{"formula": "LaTaON₂", "sg": "Pmc2₁", "xc": "r²SCAN", "V/N [Å^3/atom]": 13.3}
{"formula": "barium scandium indium bromide (BaScInBr₆)", "sg": "P2₁", "xc": "r²SCAN", "high-frequency dielectric constant ε_∞ (r2SCAN)": 4.01}
{"formula": "intermetallic Li₂AgCd", "sg": "Fm-3m", "xc": "r²SCAN", "net magnetization [μB/atom]": 0.00}
{"formula": "Na₃O(NO₂)", "sg": "Amm2", "xc": "r²SCAN", "mass density [g/cm³]": 2.25, "energy above the lowest-energy combination of other phases [meV/atom]": 79, "cohesive energy (E_coh) [eV per atom]": 3.42, "experiment": "Na3O(NO2) (anti-perovskite type, Pm-3m): density 2.2 g/cm³ (measured density)"}
{"formula": "intermetallic Pt₂CuGa", "sg": "P4/mmm", "xc": "anisotropic Eliashberg theory in PBEsol", "anisotropic Eliashberg T_c [K]": 0.0}
{"formula": "intermetallic PtAu₂", "sg": "I4/mmm", "xc": "r²SCAN", "mass density [g/cm³]": 19.45, "energy above the lowest-energy combination of other phases [meV/atom]": 32, "N(E_F) [per eV per atom]": 0.42}
{"formula": "intermetallic Ta₂NbPd₂", "sg": "I4/mmm", "xc": "r²SCAN", "ΔE_f [eV per atom]": -0.30}
{"formula": "rock-salt AgCl", "sg": "Fm-3m", "xc": "r²SCAN", "optical dielectric constant": 4.52, "lowest optical phonon frequency [cm-1]": 115, "highest phonon frequency at Γ with the non-analytical term correction [cm-1]": 179, "silver vibration frequency with the remaining atoms frozen [cm-1]": 70, "experiment": "electronic permittivity 4"}